First-principles data

Ga1 Li1 Mg14 (Amm2, orthorhombic) by SevenNet-0 (machine-learned potential) -> volume 22.1 Å³ per atom
Ga (Cmce) by MACE-MPA-0 (machine-learned potential) -> volume 20.2 Å³ per atom [measured: volume = 19.59 Å³/atom (diffraction)]
In2 Mg1 O6 Sn1 (P-6m2, hexagonal) by DFT (PBEsol) -> volume 12.7 Å³ per atom
As2 Ga1 In4 P3 (R3m, rhombohedral) by DFT (PBEsol) -> volume 25.4 Å³ per atom
Hg3 Mg1 S8 Zn4 (Pm, monoclinic), +2.25% uniaxial strain along [100] by SevenNet-0 (machine-learned potential) -> volume 23.2 Å³ per atom
Cu1 Se1 (P4/nmm, tetragonal), +2.4% biaxial strain in the (001) plane by PBE+D3(BJ) -> volume 18.5 Å³ per atom [measured: unstrained Cu1 Se1 (P63/mmc): volume = 19.31 Å³/atom (diffraction)]
Cu1 Ga1 O2 (R3m, rhombohedral), +1.2% biaxial strain in the (10-10) plane by DFT-LDA -> volume 11.5 Å³ per atom [measured: unstrained Cu1 Ga1 O2 (R-3m): volume = 11.32 Å³/atom (diffraction)]
Li2Au (I4/mcm) by DFT-LDA -> volume 16.7 Å³ per atom
Ir1 Ni3 Si4 (Pm, monoclinic), +1% biaxial strain in the (100) plane by MACE-MPA-0 (machine-learned potential) -> volume 12.9 Å³ per atom
As5 In6 P1 (P3m1, trigonal), -2.4% biaxial strain in the (0001) plane by GFN1-xTB (tight binding) -> volume 27.1 Å³ per atom
Sn3GeO8 (P2) by PET-OMat-S (machine-learned potential) -> volume 11.6 Å³ per atom
2H-NbSe2 (P63/mmc), -1% biaxial strain in the (0001) plane by r2SCAN+D3(BJ) -> volume 21.4 Å³ per atom [measured: unstrained NbSe2 (P63/mmc): volume = 21.44 Å³/atom (diffraction)]
LaCuOSe (P4/nmm), +1% biaxial strain in the (001) plane by PET-OMAD-S (machine-learned potential) -> volume 17.7 Å³ per atom [measured: unstrained LaCuOSe (P4/nmm): volume = 18.19 Å³/atom (diffraction)]
cubic Sr2CaWO6 by PET-MAD-S 1.6+D3(BJ) (machine-learned potential) -> volume 13.9 Å³ per atom [measured: Sr2CaWO6 (P21/c): volume = 13.84 Å³/atom (293 K, diffraction)]
α-Fe by DFT (PBE) -> volume 11.5 Å³ per atom [measured: volume = 11.77 Å³/atom (300 K, diffraction)]
CuCl2 (Fm-3m) by r2SCAN+D3(BJ) -> volume 18.9 Å³ per atom [measured: CuCl2 (C2/m): volume = 21.92 Å³/atom (diffraction)]
LiRhIn2 (Fm-3m) by r2SCAN meta-GGA -> volume 16.9 Å³ per atom
Zn2ZrTiO6 (C2/m) by DFT (PBE) -> volume 12.8 Å³ per atom
Cu1 In2 Ni1 (P2/m, monoclinic) by MACE-MPA-0 (machine-learned potential) -> volume 18.3 Å³ per atom
Mo3SnS8 (P-6m2), +0.5% biaxial strain in the (0001) plane by rev-vdW-DF2 -> volume 19.0 Å³ per atom
3R-WS2 (R3m), -1% biaxial strain in the (10-10) plane by SevenNet-l3i5+D3(BJ) (machine-learned potential) -> volume 17.1 Å³ per atom [measured: unstrained WS2 (R3m): volume = 17.74 Å³/atom (diffraction)]
Au2CuInSn (P3m1), -4.5% biaxial strain in the (11-20) plane by CHGNet 0.3.0 (machine-learned potential) -> volume 20.9 Å³ per atom
Cu1 O4 Rh2 (Fd-3m, cubic) by DFT (PBEsol) -> volume 10.9 Å³ per atom [measured: Cu1 O4 Rh2 (I41/amd): volume = 10.76 Å³/atom (295 K, diffraction)]
Co1 Mg1 O2 (Pmmm, orthorhombic), -1% biaxial strain in the (100) plane by PET-OMat-S (machine-learned potential) -> volume 9.6 Å³ per atom
Hf2 O8 Ta1 V1 (Cmm2, orthorhombic) by r2SCAN meta-GGA -> volume 11.8 Å³ per atom
Pb2 S1 Te1 (C2/m, monoclinic), C2/m order by DFT (PBEsol) -> volume 29.4 Å³ per atom
S1 Se1 Te2 Zn4 (C2, monoclinic), C2 order by PET-OMat-S (machine-learned potential) -> volume 25.6 Å³ per atom
AgBiSeTe (R3m) by DFT (PBEsol) -> volume 31.8 Å³ per atom
Ba1 O6 Pb1 Sn2 (P4/mmm, tetragonal) by DFT (PBE) -> volume 14.2 Å³ per atom
Te2 W1 (Pmn21, orthorhombic) by PBE+D3(BJ) -> volume 24.8 Å³ per atom
ScI3 (P-31m) by DFT-LDA -> volume 34.8 Å³ per atom
TiNiCuCd (P4mm) by DFT (PBE) -> volume 15.1 Å³ per atom